First-principles data

Compound & Space group & System & Method & Remark & Result & experiment \\
\hline
hexagonal NiMg$_2$ & - & - & EAM (force field) & doubtful: it relaxed to a cell whose proportions differ from the given one's by over 8% & volume 19.2 Å³/atom & volume = 17.17 Å³/atom (diffraction) \\
brucite-type H$_2$MnO$_2$ & - & atomically thin sheet, 3 layers & DFT-LDA & not the ground state & largest spin moment on one atom 4.368 μB & - \\
ReMo & R-3m, rhombohedral & - & DFT-LDA & - & calculated band gap 0.00 eV & ReMo (phase not stated): band gap = 0 eV (a metal, no gap) \\
silicon carbide (11-20) surface & R-3m, rhombohedral & 7.7 Å film & non-SCC DFTB (tight binding) & - & surface energy 2.37 J/m2 & SiC (phase not stated): mean surface energy = 2.8 J/m² (ceramic) \\
A15 trichromium silicide & - & - & GGA-PBEsol & doubtful: it includes the strain energy of another functional's geometry & formation energy -0.39 eV/atom & formation enthalpy = -30 kcal/mol (298 K) \\
PdLi$_2$O$_2$ & Immm, orthorhombic & nitrogen dopant on an oxygen site, 4.17% N & r²SCAN0 & - & calculated widest gap near the Fermi level 3.478 eV; calculated gap between filled and empty levels 3.478 eV; net spin moment of the cell 1 μB; largest spin moment on one atom 0.552 μB & - \\
Mg$_8$S$_4$Se$_3$Te & P3m1, trigonal & neutral interstitial sulfur, 48-atom cell & optB88-vdW & - & calculated widest gap near the Fermi level 1.485 eV; calculated gap between filled and empty levels 1.485 eV & - \\
In2Ga2PAs2Sb & Pm & - & LAK & - & calculated band gap 0.00 eV & - \\